[anisotropic Eliashberg theory in PBEsol] MgAl4Ti5N10 (space group P3m1, #156): superconducting critical temperature Tc (anisotropic Migdal–Eliashberg) = 15.4 K
[anisotropic Eliashberg theory in PBEsol] Zr3TiN4 (space group I4/mmm): superconducting critical temperature Tc (anisotropic Migdal–Eliashberg) = 12.4 K
[anisotropic Eliashberg theory in PBEsol] C14 Laves phase ScTc2 (space group P63/mmc): superconducting critical temperature Tc (anisotropic Migdal–Eliashberg) = 19.7 K [expt.: superconducting temperature 10.9 K]
[anisotropic Eliashberg theory in PBEsol] Y2Co3Al9 (space group Cmcm): superconducting critical temperature Tc (anisotropic Migdal–Eliashberg) = 0.0 K
[anisotropic Eliashberg theory in PBEsol] scandium monotelluride (space group P4/nmm, #129): superconducting critical temperature Tc (anisotropic Migdal–Eliashberg) = 0.4 K
[anisotropic Eliashberg theory in PBEsol] Th4CSe3 (space group R-3m, #166): superconducting critical temperature Tc (anisotropic Migdal–Eliashberg) = 0.2 K
[anisotropic Eliashberg theory in PBEsol] CoNi4Zn2Si8 (space group C2/m): superconducting critical temperature Tc (anisotropic Migdal–Eliashberg) = 0.5 K
[anisotropic Eliashberg theory in PBEsol] Zr7TaN8 (space group Fm-3m, #225): superconducting critical temperature Tc (anisotropic Migdal–Eliashberg) = 11.6 K